* SiTe (P63/mmc): rSCAN electronic DOS in a window of about ±0.2 eV centered on the Fermi energy 0.324 states/eV per atom, average electron speed at the Fermi level 7.280 10⁵ m/s
* In<sub>4</sub>AsBi<sub>3</sub> (R3m, no. 160), in the Ga<sub>4</sub>AsBi<sub>3</sub> lattice: SevenNet-l3i5 (machine-learned potential) lowest optical-branch frequency at the BZ center (negative for an imaginary mode) -30.71 cm-1
* beryllium monoxide (Pm-3n, no. 223): GW (G0W0 from HSE06) calculated electronic band gap 8.3 eV; vs lab value: BeO (wurtzite, P63mc): band gap = 10.6 eV
* TaNi (P4/mmm, no. 123), in the TaPt lattice: DFT-r2SCAN (remark: without LO-TO splitting) top zone-centre optical mode 145 cm-1
* Ti<sub>2</sub>VMoN<sub>4</sub> (P-6m2, no. 187): PET-OMAD-S (machine-learned potential) formation energy from the elements -1.4 eV per atom
* tetragonal Ag1 Ge1 O4 Sc1 (I-4): SCAN (remark: doubtful: it includes the strain energy of another functional's geometry) formation energy from the elements -2.1 eV per atom
* Heusler HfCo<sub>2</sub>Ga, -3% uniaxial strain parallel to [111]: revTPSS calculated electronic band gap 0.0 eV
* CaMg<sub>2</sub>Se<sub>3</sub> (Immm, no. 71): PET-MAD-S 1.6 (machine-learned potential) cell volume per atom 22 Å3/atom